First-principles data

Compound & Space group & Functional & Result & experiment \\
\hline
Mg$_2$VO$_4$ & I4$_1$/amd & r²SCAN+U & orientation-averaged linear expansion coefficient α(300 K) 6.9 10⁻⁶/K; mean coefficient of linear thermal expansion from 300 to 1000 K 8.9 10⁻⁶/K; mean linear CTE at 300 K (full QHA) 7.1 10⁻⁶/K; Grüneisen parameter γ at 300 K 1.16; isochoric temperature derivative of pressure at 300 K 3.4 MPa/K; ΔV$_{ZP}$/V$_{static}$ 0.93 % of volume & - \\
GeS$_2$ (germanium(IV) sulfide) & I-42d & r2SCAN & orientation-averaged linear expansion coefficient α(300 K) 11.5 10⁻⁶/K; mean coefficient of linear thermal expansion from 300 to 1000 K 12.2 10⁻⁶/K; mean linear CTE at 300 K (full QHA) 11.9 10⁻⁶/K; Grüneisen parameter γ at 300 K 0.50; isochoric temperature derivative of pressure at 300 K 0.75 MPa/K; ΔV$_{ZP}$/V$_{static}$ 0.51 % of volume & GeS2 (amorphous): linear thermal expansion coefficient 7 10⁻⁶/K \\
BaTi$_6$O$_{13}$ (barium hexatitanate) & P-1 & r2SCAN & orientation-averaged linear expansion coefficient α(300 K) 9.1 10⁻⁶/K; mean coefficient of linear thermal expansion from 300 to 1000 K 10.4 10⁻⁶/K; mean linear CTE at 300 K (full QHA) 9.6 10⁻⁶/K; Grüneisen parameter γ at 300 K 1.34; isochoric temperature derivative of pressure at 300 K 3.6 MPa/K; ΔV$_{ZP}$/V$_{static}$ 0.69 % of volume & - \\
Mg$_4$IrPdSi$_2$ & P-6m2 & r2SCAN & orientation-averaged linear expansion coefficient α(300 K) 11.5 10⁻⁶/K; mean coefficient of linear thermal expansion from 300 to 1000 K 12.4 10⁻⁶/K; mean linear CTE at 300 K (full QHA) 12.2 10⁻⁶/K; Grüneisen parameter γ at 300 K 1.49; isochoric temperature derivative of pressure at 300 K 3.3 MPa/K; ΔV$_{ZP}$/V$_{static}$ 0.59 % of volume & - \\
Ti$_5$Ge$_3$ & P6$_3$/mcm & r2SCAN & orientation-averaged linear expansion coefficient α(300 K) 8.6 10⁻⁶/K; mean coefficient of linear thermal expansion from 300 to 1000 K 9.4 10⁻⁶/K; mean linear CTE at 300 K (full QHA) 9.0 10⁻⁶/K; electronic contribution to the thermal expansion coefficient 0.1 10⁻⁶/K; Grüneisen parameter γ at 300 K 1.48; isochoric temperature derivative of pressure at 300 K 3.5 MPa/K & - \\
sphalerite (zinc(II) sulfide) & - & r2SCAN & orientation-averaged linear expansion coefficient α(300 K) 7.1 10⁻⁶/K; mean coefficient of linear thermal expansion from 300 to 1000 K 8.0 10⁻⁶/K; mean linear CTE at 300 K (full QHA) 7.3 10⁻⁶/K; Grüneisen parameter γ at 300 K 0.87; isochoric temperature derivative of pressure at 300 K 1.6 MPa/K; ΔV$_{ZP}$/V$_{static}$ 0.53 % of volume & linear thermal expansion coefficient 6.3 10⁻⁶/K (cubic, polycrystal, CVD, hot isostatically pressed, multispectral grade), Grüneisen parameter -0.14 (zincblende, low-temperature limit, from thermal expansion) \\
GaAlN2 & Pmc21 & r2SCAN & orientation-averaged linear expansion coefficient α(300 K) 3.4 10⁻⁶/K; mean coefficient of linear thermal expansion from 300 to 1000 K 5.1 10⁻⁶/K; mean linear CTE at 300 K (full QHA) 3.5 10⁻⁶/K; Grüneisen parameter γ at 300 K 0.83; isochoric temperature derivative of pressure at 300 K 2.0 MPa/K; ΔV$_{ZP}$/V$_{static}$ 0.75 % of volume & - \\
Ga$_4$BiAs$_3$ & P-43m & r²SCAN+rVV10 & orientation-averaged linear expansion coefficient α(300 K) 6.9 10⁻⁶/K; mean coefficient of linear thermal expansion from 300 to 1000 K 7.3 10⁻⁶/K; mean linear CTE at 300 K (full QHA) 7.1 10⁻⁶/K; Grüneisen parameter γ at 300 K 0.83; isochoric temperature derivative of pressure at 300 K 1.3 MPa/K; ΔV$_{ZP}$/V$_{static}$ 0.36 % of volume & - \\
CuGe$_2$P$_3$ & Imm2 & r2SCAN & orientation-averaged linear expansion coefficient α(300 K) 7.1 10⁻⁶/K; mean coefficient of linear thermal expansion from 300 to 1000 K 8.0 10⁻⁶/K; mean linear CTE at 300 K (full QHA) 7.3 10⁻⁶/K; Grüneisen parameter γ at 300 K 0.98; isochoric temperature derivative of pressure at 300 K 1.8 MPa/K; ΔV$_{ZP}$/V$_{static}$ 0.55 % of volume & CuGe2P3 (phase not stated): linear thermal expansion coefficient 8.21 10⁻⁶/K (300 K) \\
1T-platinum(IV) sulfide & - & r²SCAN+rVV10 & orientation-averaged linear expansion coefficient α(300 K) 11.0 10⁻⁶/K; mean linear CTE at 300 K (full QHA) 12.1 10⁻⁶/K; Grüneisen parameter γ at 300 K 0.39; isochoric temperature derivative of pressure at 300 K 0.75 MPa/K; ΔV$_{ZP}$/V$_{static}$ 0.47 % of volume; 300 K volume 18.90 Å³/atom & linear thermal expansion coefficient 37 10⁻⁶/K (Cd(OH)2 type, powder, along c, 293 to 523 K, high-temperature X-ray diffraction), volume 18.26 Å³/atom (diffraction) \\
La$_2$SiO$_5$ (lanthanum oxyorthosilicate) & C2/c & r2SCAN & orientation-averaged linear expansion coefficient α(300 K) 7.8 10⁻⁶/K; mean coefficient of linear thermal expansion from 300 to 1000 K 8.9 10⁻⁶/K; mean linear CTE at 300 K (full QHA) 8.2 10⁻⁶/K; Grüneisen parameter γ at 300 K 0.80; isochoric temperature derivative of pressure at 300 K 1.6 MPa/K; ΔV$_{ZP}$/V$_{static}$ 0.65 % of volume & - \\
Co$_2$B (dicobalt boride) & I4/mcm & r2SCAN & orientation-averaged linear expansion coefficient α(300 K) 9.5 10⁻⁶/K; mean coefficient of linear thermal expansion from 300 to 1000 K 10.7 10⁻⁶/K; mean linear CTE at 300 K (full QHA) 10.1 10⁻⁶/K; electronic contribution to the thermal expansion coefficient -0.1 10⁻⁶/K; Grüneisen parameter γ at 300 K 1.91; isochoric temperature derivative of pressure at 300 K 7.7 MPa/K & - \\
GaNbO4 & C2/m & r2SCAN & orientation-averaged linear expansion coefficient α(300 K) 4.0 10⁻⁶/K; mean coefficient of linear thermal expansion from 300 to 1000 K 5.2 10⁻⁶/K; mean linear CTE at 300 K (full QHA) 4.0 10⁻⁶/K; Grüneisen parameter γ at 300 K 0.88; isochoric temperature derivative of pressure at 300 K 2.2 MPa/K; ΔV$_{ZP}$/V$_{static}$ 0.59 % of volume & - \\
Cr$_3$AlB$_4$ & Pmmm & r2SCAN & orientation-averaged linear expansion coefficient α(300 K) 6.4 10⁻⁶/K; mean coefficient of linear thermal expansion from 300 to 1000 K 8.2 10⁻⁶/K; mean linear CTE at 300 K (full QHA) 6.6 10⁻⁶/K; electronic contribution to the thermal expansion coefficient -0.1 10⁻⁶/K; Grüneisen parameter γ at 300 K 1.27; isochoric temperature derivative of pressure at 300 K 4.1 MPa/K & - \\
Y$_3$ScO$_6$ & Ia-3 & r2SCAN & orientation-averaged linear expansion coefficient α(300 K) 7.3 10⁻⁶/K; mean coefficient of linear thermal expansion from 300 to 1000 K 8.6 10⁻⁶/K; mean linear CTE at 300 K (full QHA) 7.6 10⁻⁶/K; Grüneisen parameter γ at 300 K 1.41; isochoric temperature derivative of pressure at 300 K 3.3 MPa/K; ΔV$_{ZP}$/V$_{static}$ 0.66 % of volume & - \\
μ-Ta$_7$Fe$_6$ & - & r2SCAN & orientation-averaged linear expansion coefficient α(300 K) 6.1 10⁻⁶/K; mean coefficient of linear thermal expansion from 300 to 1000 K 6.3 10⁻⁶/K; mean linear CTE at 300 K (full QHA) 6.2 10⁻⁶/K; Grüneisen parameter γ at 300 K 1.35; isochoric temperature derivative of pressure at 300 K 3.6 MPa/K; ΔV$_{ZP}$/V$_{static}$ 0.25 % of volume & - \\
fcc copper & - & r2SCAN & orientation-averaged linear expansion coefficient α(300 K) 14.7 10⁻⁶/K; mean coefficient of linear thermal expansion from 300 to 1000 K 15.4 10⁻⁶/K; mean linear CTE at 300 K (full QHA) 16.1 10⁻⁶/K; Grüneisen parameter γ at 300 K 2.05; isochoric temperature derivative of pressure at 300 K 7.0 MPa/K; ΔV$_{ZP}$/V$_{static}$ 0.59 % of volume & linear thermal expansion coefficient 16.8 10⁻⁶/K (OFHC copper), Grüneisen parameter 1.96 (fcc, 298 K, from expansion, compressibility and heat capacity) \\
half-Heusler TaRuSb & - & r2SCAN & orientation-averaged linear expansion coefficient α(300 K) 5.7 10⁻⁶/K; mean coefficient of linear thermal expansion from 300 to 1000 K 6.0 10⁻⁶/K; mean linear CTE at 300 K (full QHA) 5.9 10⁻⁶/K; Grüneisen parameter γ at 300 K 1.63; isochoric temperature derivative of pressure at 300 K 3.3 MPa/K; ΔV$_{ZP}$/V$_{static}$ 0.23 % of volume & - \\
NbNiGe & Pnma & r2SCAN & orientation-averaged linear expansion coefficient α(300 K) 8.7 10⁻⁶/K; mean coefficient of linear thermal expansion from 300 to 1000 K 9.3 10⁻⁶/K; mean linear CTE at 300 K (full QHA) 9.1 10⁻⁶/K; electronic contribution to the thermal expansion coefficient 0.1 10⁻⁶/K; Grüneisen parameter γ at 300 K 1.89; isochoric temperature derivative of pressure at 300 K 5.2 MPa/K & - \\
WC-type NbN & P-6m2 & r2SCAN & orientation-averaged linear expansion coefficient α(300 K) 4.4 10⁻⁶/K; mean coefficient of linear thermal expansion from 300 to 1000 K 5.5 10⁻⁶/K; mean linear CTE at 300 K (full QHA) 4.5 10⁻⁶/K; Grüneisen parameter γ at 300 K 1.54; isochoric temperature derivative of pressure at 300 K 4.3 MPa/K; ΔV$_{ZP}$/V$_{static}$ 0.55 % of volume & NbN (phase not stated): linear thermal expansion coefficient 10.1 10⁻⁶/K (293 to 543 K) \\
SrBiO$_3$ & P2$_1$/c & r2SCAN & orientation-averaged linear expansion coefficient α(300 K) 11.0 10⁻⁶/K; mean coefficient of linear thermal expansion from 300 to 1000 K 12.0 10⁻⁶/K; mean linear CTE at 300 K (full QHA) 11.6 10⁻⁶/K; Grüneisen parameter γ at 300 K 1.68; isochoric temperature derivative of pressure at 300 K 3.9 MPa/K; ΔV$_{ZP}$/V$_{static}$ 0.63 % of volume & - \\
chalcopyrite silver gallium diselenide & - & r2SCAN & orientation-averaged linear expansion coefficient α(300 K) 6.9 10⁻⁶/K; mean coefficient of linear thermal expansion from 300 to 1000 K 7.4 10⁻⁶/K; mean linear CTE at 300 K (full QHA) 7.3 10⁻⁶/K; Grüneisen parameter γ at 300 K 0.74; isochoric temperature derivative of pressure at 300 K 1.2 MPa/K; ΔV$_{ZP}$/V$_{static}$ 0.37 % of volume & linear thermal expansion coefficient 7.1 10⁻⁶/K (300 K) \\
CuGeAsSe & R3m & r2SCAN & orientation-averaged linear expansion coefficient α(300 K) 9.1 10⁻⁶/K; mean coefficient of linear thermal expansion from 300 to 1000 K 9.8 10⁻⁶/K; mean linear CTE at 300 K (full QHA) 9.6 10⁻⁶/K; electronic contribution to the thermal expansion coefficient 0.1 10⁻⁶/K; Grüneisen parameter γ at 300 K 1.05; isochoric temperature derivative of pressure at 300 K 1.9 MPa/K & - \\
ordered In$_{0.5}$Al$_{0.5}$P & I-42d & r2SCAN & orientation-averaged linear expansion coefficient α(300 K) 4.3 10⁻⁶/K; mean coefficient of linear thermal expansion from 300 to 1000 K 5.1 10⁻⁶/K; mean linear CTE at 300 K (full QHA) 4.3 10⁻⁶/K; Grüneisen parameter γ at 300 K 0.64; isochoric temperature derivative of pressure at 300 K 1.0 MPa/K; ΔV$_{ZP}$/V$_{static}$ 0.45 % of volume & - \\